DFT results

ordered Hf0.75Ti0.25N [Pm-3m], substitutional vanadium impurity at the titanium site, 1/4 substitution | DFT-PBE (remark: doubtful) | N(E) within ~0.4 eV of E_F 0.374 states/eV per atom | net spin magnetisation per cell 1.487 μ_B | highest spin moment of any atom 1.629 μ_B
TaAl3 [Cmmm], substitutional niobium impurity at the tantalum site (Nb(Ta)), 1/9 substitution | DFT-PBEsol | N(E) within ~0.4 eV of E_F 0.488 states/eV per atom
diamond-cubic Ge [Fd-3m] | GFN1-xTB (tight binding) | N(E) within ~0.4 eV of E_F 0.060 states/eV per atom | polycrystalline shear modulus in the Voigt-Reuss-Hill approximation 33.24 GPa | aggregate Young's modulus Y (VRH) 86.01 GPa | elastic stiffness c11 104.4 GPa | elastic stiffness c12 51.99 GPa | elastic stiffness c44 38.97 GPa; vs lab value: shear modulus = 54.5 GPa (isotropic aggregate from single-crystal elastic data), Young's modulus = 128 GPa, C11 = 128.5 GPa (single crystal, 298 K, adiabatic), C12 = 48.23 GPa (single crystal, 298 K), C44 = 67.1 GPa (at room temperature, by ultrasonic waves, on a single crystal)
melonite (NiTe2), substitutional lead impurity at the nickel site (Pb(Ni)), 1/9 substitution | DFT-PBE | N(E) within ~0.4 eV of E_F 0.575 states/eV per atom
Nb2RuPt [P4/mmm] | DFT-r2SCAN | N(E) within ~0.4 eV of E_F 0.794 states/eV per atom
Al5Cu4Ni [C2/m] | DFT-r2SCAN | N(E) within ~0.4 eV of E_F 0.242 states/eV per atom
BaMg14Ga [Amm2], substitutional cadmium impurity at the magnesium site (Cd(Mg)) (site 1 of 7), 1/28 substitution | DFT-r2SCAN | N(E) within ~0.4 eV of E_F 0.441 states/eV per atom
rutile VO2 [P42/mnm], Cr substituting for V, 25% Cr | DFT-r2SCAN | N(E) within ~0.4 eV of E_F 0.333 states/eV per atom | near-E_F spin polarization 98.28 % | net spin magnetisation per cell 5 μ_B | highest spin moment of any atom 2.700 μ_B
Cr3Ir [Pm-3n] | DFT-PBEsol | N(E) within ~0.4 eV of E_F 1.365 states/eV per atom
Ga2NAs [R3m], substitutional sulfur impurity at the nitrogen site (S(N)), 25% S doping | DFT-PBE | N(E) within ~0.4 eV of E_F 0.175 states/eV per atom
TaMoSe4 [P-6m2], neutral antisite molybdenum on the selenium sublattice (Mo(Se)) (next to 3 Ta), 24-atom supercell | rev-vdW-DF2 | N(E) within ~0.4 eV of E_F 0.229 states/eV per atom
TiPt3SSe7 [Pm], substitutional tellurium impurity at the selenium site (Te(Se)) (site 2 of 7), 1/14 substitution | r2SCAN+D3(BJ) | N(E) within ~0.4 eV of E_F 0.148 states/eV per atom
MoGeSi [I4mm] | DFT (LDA) | N(E) within ~0.4 eV of E_F 0.175 states/eV per atom
Hf4ZrC4N [Imm2] | rev-vdW-DF2 | N(E) within ~0.4 eV of E_F 0.150 states/eV per atom | ΔE_mix vs. Immm Hf4ZrN5 and Immm Hf4ZrC5 -44.99 meV per atom
Ti3Cr2MoN6 [P-6] | DFT-PBEsol (remark: doubtful) | N(E) within ~0.4 eV of E_F 0.367 states/eV per atom | near-E_F spin polarization 16.39 %
TiMoAl4 [Amm2], neutral titanium vacancy defect (Vac(Ti)), (010) biaxial strain ε = -1% (indexed on the ordered crystal's axes), 36 atoms per cell | DFT (LDA) | N(E) within ~0.4 eV of E_F 0.600 states/eV per atom